Calculated properties

montroydite (HgO) in Pnma by LDA => calculated smallest direct gap 1.431 eV
C2N2S in Cmce, no. 64 by HSE06+D3 => calculated smallest direct gap 5.196 eV, median energy of the optical transitions 9.375 eV
LaBi2O4Cl in P4/mmm by HISS => calculated smallest direct gap 3.231 eV, hole mass (harmonic mean over directions) 0.894 m_e, median energy of the optical transitions 8.051 eV [expt.: LaBi2O4Cl (P21/c): band gap 2.79 eV (powder, optical absorption edge)]
TiGeO4 in I-4, no. 82, with the lattice vectors of SiGeO4 by CAM-B3LYP => calculated smallest direct gap 9.602 eV, median energy of the optical transitions 13.48 eV
Ga2Al3PAs4 in Imm2, on the lattice of In2Al3PAs4 by HSE06 => calculated smallest direct gap 1.631 eV
C14H4Se12 in P21, on the lattice of C14H4S12 by DD-r2SCANH => calculated smallest direct gap 2.141 eV
PbHfS3 in R-3, +1.5% shear strain between [11-20] and [0001] by HSE06 => calculated smallest direct gap 2.480 eV, energy relative to the unstrained cell 0.376 meV/atom, shear stress 0.316 GPa
Sr3WS6 in C2/m, no. 12 by HSE06 => calculated smallest direct gap 1.106 eV
MgZnSe2 in P3m1, no. 156, +1.5% strain applied along the [0001] axis by HSE06@PBE => calculated smallest direct gap 2.579 eV
BAl2N2As in P3m1 by r2SCAN => calculated smallest direct gap 0.906 eV
ZnHfO3 in Amm2, no. 38 by GW (G₀W₀@HSE06) => calculated smallest direct gap 5.126 eV
HfZr2TiO8 in C222, no. 21, (010) in-plane biaxial strain of +3%, no out-of-plane cell relaxation by HSE06 => calculated smallest direct gap 4.255 eV
BaCaNH in P6_3mc, no. 186, +1.2% strain applied along the [0001] axis by TASK => calculated smallest direct gap 2.833 eV
KNa2P in R3m, no. 160 by HSE06 => calculated smallest direct gap 0.645 eV
Mg2Cd2ZnSe5 in Imm2, no. 44 by HSE06 => calculated smallest direct gap 2.434 eV
zirconium orthogermanate (ZrGeO4) in I4_1/a, no. 88, +4.5% shear deformation between [100] and [001] by r2SCANh => calculated smallest direct gap 5.643 eV
GeSiCSn in I2_12_12_1, no. 24 by HSE06 => calculated smallest direct gap 1.405 eV, hole mass (harmonic mean over directions) 0.263 m_e
Ag3NbSe2Te2 in Fmm2, no. 42 by HSE06 => calculated smallest direct gap 1.407 eV
ThZrTiO6 in Cm, +0.8% uniaxial strain along [100] by DD-RSH-CAM+SOC => calculated smallest direct gap 6.491 eV
Cd3Be2Se4Te in R3m, no. 160, +3% strain applied along the [0001] axis by MN12-SX => calculated smallest direct gap 0.617 eV
Y2ScBN4 in I-4m2, no. 119 by HSE06 => calculated smallest direct gap 0.562 eV
Tl2GeI4 in I4/mmm, no. 139, with the lattice vectors of Cs2GeI4 by HSE06 => calculated smallest direct gap 1.209 eV
C26H10N4 in P-1 by r2SCAN50 (remark: doubtful: the k-mesh, or the interpolation on it, may be too coarse) => calculated smallest direct gap 2.632 eV
Sr2PbO4-type dicadmium stannate by HSE06 => calculated smallest direct gap 2.042 eV
In4Ge4Te3S in Pm by GW (G₀W₀@r2SCAN) => calculated smallest direct gap 0.595 eV
In2AlGaSe6 in P1, no. 1, +2.25% axial strain along [001] at fixed cross-section by BEEF-vdW => calculated smallest direct gap 1.146 eV
SO2 in Aea2 by EV93 => calculated smallest direct gap 3.585 eV
C30H18 in C2/c by non-SCC DFTB+LJ (tight binding) => calculated smallest direct gap 1.802 eV
Ga2SiGeO6 in P31m, no. 157 by DSH => calculated smallest direct gap 6.030 eV
Pb2SnZnS4 in Pm, no. 6 by r2SCAN => calculated smallest direct gap 1.929 eV
TaOBr2I in C2/m, no. 12 by HSE06+D3(BJ) => calculated smallest direct gap 2.415 eV
barium hexafluorostannate (BaSnF6) in Fm-3m, no. 225 by GW (G₀W₀@r2SCAN) => calculated smallest direct gap 10.44 eV